Calculated properties

Calculations on Sc2PBi (P63/mmc, #194) (P = 2 GPa) with hybrid DFT (HSE06) yield a minimum optical phonon frequency ω_min at the Γ point (imaginary modes negative) of 62.05 cm-1. With hybrid DFT (HSE06), we obtain for Na2LaAgI6 (P-3m1) a V/N of 59.4 Å3/atom. With PET-MAD-S 1.6 (machine-learned potential), we obtain for KNa2LaI6 (R3) an enthalpy of formation of -1.78 eV per atom. Calculations on Ta2GaC MAX phase (P63/mmc) (-1.2% biaxial strain in the (0001) plane) with DFT-PBEsol yield a V/N of 13.8 Å3/atom. Calculations on Al2NP (Pmn21) with mBJ (remark: doubtful) yield a me* of 0.34 m0. Calculations on Co6In2CN (Fm-3m, #225) with DFT-PBEsol yield an average DOS within approximately ±0.4 eV of the Fermi level of 0.866 states/eV per atom, a spin polarization near the Fermi level of -18.47 %, a modulus of rigidity (Hill average) of 105.0 GPa, an aggregate Young's modulus Y (VRH) of 273.1 GPa, a highest zone-center phonon frequency of the computed cell of 684.1 cm-1 and a maximum atom-resolved spin moment of 0.717 Bohr magnetons. With DFT (r2SCAN), we obtain for MgPb2SnS4 (P2/m, #10) a crystal density of 5.961 g cm⁻³, a mean nearest-neighbor separation of 2.804 Å, a cell length a of 7.038 Å, a unit-cell edge length b of 4.045 Å, a unit-cell parameter c of 7.095 Å and a lattice parameter β (conventional cell) of 109.0 °. With r²SCAN+D3(BJ), we obtain for γ′-GaSe (R-3m, #166) (P = 3 GPa) a V/N of 22.8 Å3/atom. In the lab, GaSe (P63/mmc) at ambient pressure shows a volume of 24.24 Å³/atom (diffraction). Calculations on Si4Ge3Sn (Cm, #8) ((001) plane strained biaxially by -3%, remaining dimensions unchanged) with WC yield an average DOS within approximately ±0.2 eV of the Fermi level of 0.060 states/eV per atom. With DFT (r2SCAN), we obtain for AlB4N5 (R3m, #160) a V/N of 6.8 Å3/atom. With vdW-DF-cx, we obtain for V2AlC MAX phase (-1.5% (10-10) biaxial strain) an average DOS within approximately ±0.2 eV of the Fermi level of 0.547 states/eV per atom, a strain energy of 6.956 meV/atom and an average in-plane stress (tensile positive) of -6.269 GPa. With DFT-PBEsol, we obtain for Ca2MgN6C6O6 (R-3) a directionally averaged hole effective mass (harmonic mean) of 2.462 m0, a modulus of rigidity (Hill average) of 37.30 GPa, an aggregate Young's modulus Y (VRH) of 95.38 GPa, a stiffness matrix element C11 of 211.0 GPa and a stiffness matrix element C12 of 51.80 GPa. With SevenNet-0+D3(BJ) (machine-learned potential), we obtain for KAlGeO4 (I-4) (on the lattice of KAlSiO4) a minimum optical phonon frequency ω_min at the Γ point (imaginary modes negative) of 103.0 cm-1. With DFT (LDA), we obtain for Zr3S2Se3Te (P3m1) an enthalpy of formation of -1.46 eV per atom. Calculations on KCdP (P63/mmc, #194) with DFT-PBEsol yield a V/N of 27.1 Å3/atom. With mTASK, we obtain for WMoN2 (Amm2) an average DOS within approximately ±0.2 eV of the Fermi level of 0.491 states/eV per atom. Calculations on Na2Ag2Cl3Br (P4/mmm, #123) with AM05 yield an enthalpy of formation of -1.00 eV per atom. Calculations on Mg2CdZnTe4 (I-4, #82) with DFT-PBEsol (remark: without LO-TO splitting) yield an ω_max(Γ) of 259 cm-1. With PET-OMat-S (machine-learned potential), we obtain for AuInPd2 (P4/mmm, #123) a stiffness matrix element C11 of 129.8 GPa, a stiffness matrix element C12 of 141.1 GPa, a stiffness matrix element C13 of 113.5 GPa, a stiffness matrix element C33 of 184.0 GPa and a stiffness matrix element C44 of 50.10 GPa. With DFT (LDA), we obtain for Mg2TiSn (P4/mmm) a V/N of 19.0 Å3/atom. Calculations on Ni2SiO4 (Fd-3m, #227) (-1.6% (110) biaxial strain) with hybrid DFT (HSE06) yield a crystal density of 5.441 g cm⁻³, a mean nearest-neighbor separation of 1.758 Å, a minimum first-shell coordination distance d_min of Si of 1.646 Å, a longest Si–neighbour distance in the first coordination sphere of 1.649 Å and a lattice strain Δd/d0 of the (110) planes of 1.366 %. Experiment gives unstrained Ni2SiO4 (spinel, Fd-3m) a density of 5.346 g/cm³ (from X-ray cell). Calculations on BeZnPb2Sb2As2 (P1, #1) with hybrid DFT (HSE06) yield a V/N of 27.8 Å3/atom. Calculations on Ni4Au (R-3m, #166) (P = 8 GPa) with PBEsol+DMFT yield a computed band gap of 0.00 eV. Calculations on InAlBSb3 (P3m1, #156) with MACE-MPA-0 (machine-learned potential) yield a modulus of rigidity (Hill average) of 20.14 GPa, an aggregate Young's modulus Y (VRH) of 53.70 GPa, a stiffness matrix element C11 of 74.99 GPa, a stiffness matrix element C12 of 36.74 GPa, a stiffness matrix element C13 of 38.60 GPa and a stiffness matrix element C33 of 113.0 GPa. With DFT-PBEsol, we obtain for ScSnIO6 (P312) (+2.4% biaxial strain in the (0001) plane, other dimensions held) a strain energy of 14.24 meV/atom and an average in-plane stress (tensile positive) of 6.464 GPa. Calculations on W2Mo2Te3S3Se2 (Pm, #6) with DFT (LDA) yield a me* of 0.65 m0. With DFT (r2SCAN), we obtain for Ba3V2O8 (R-3m, #166) (-1% (0001) biaxial strain) (remark: without LO-TO splitting) an ω_max(Γ) of 872 cm-1. With DFT-PBEsol, we obtain for In3GaAlAs5 (R3m, #160) (remark: without LO-TO splitting) an ω_max(Γ) of 354 cm-1. Calculations on Sc2SiGeO7 (Cm) (-0.75% biaxial strain in the (001) plane) with PET-OMat-S (machine-learned potential) yield a strain energy of 0.802 meV/atom and an average in-plane stress (tensile positive) of -1.374 GPa. With hybrid DFT (HSE06), we obtain for Ga2GeS (R-3m) (on the lattice of Sc2GeS) (remark: without LO-TO splitting) an ω_max(Γ) of 170 cm-1. Calculations on Mg2CdZn2S5 (R3m, #160) with MS0 yield an enthalpy of formation of -1.09 eV per atom. Calculations on BaSrZnAs2 (Cmc21, #36) with PET-OMat-S (machine-learned potential) (remark: without LO-TO splitting) yield an ω_max(Γ) of 178 cm-1.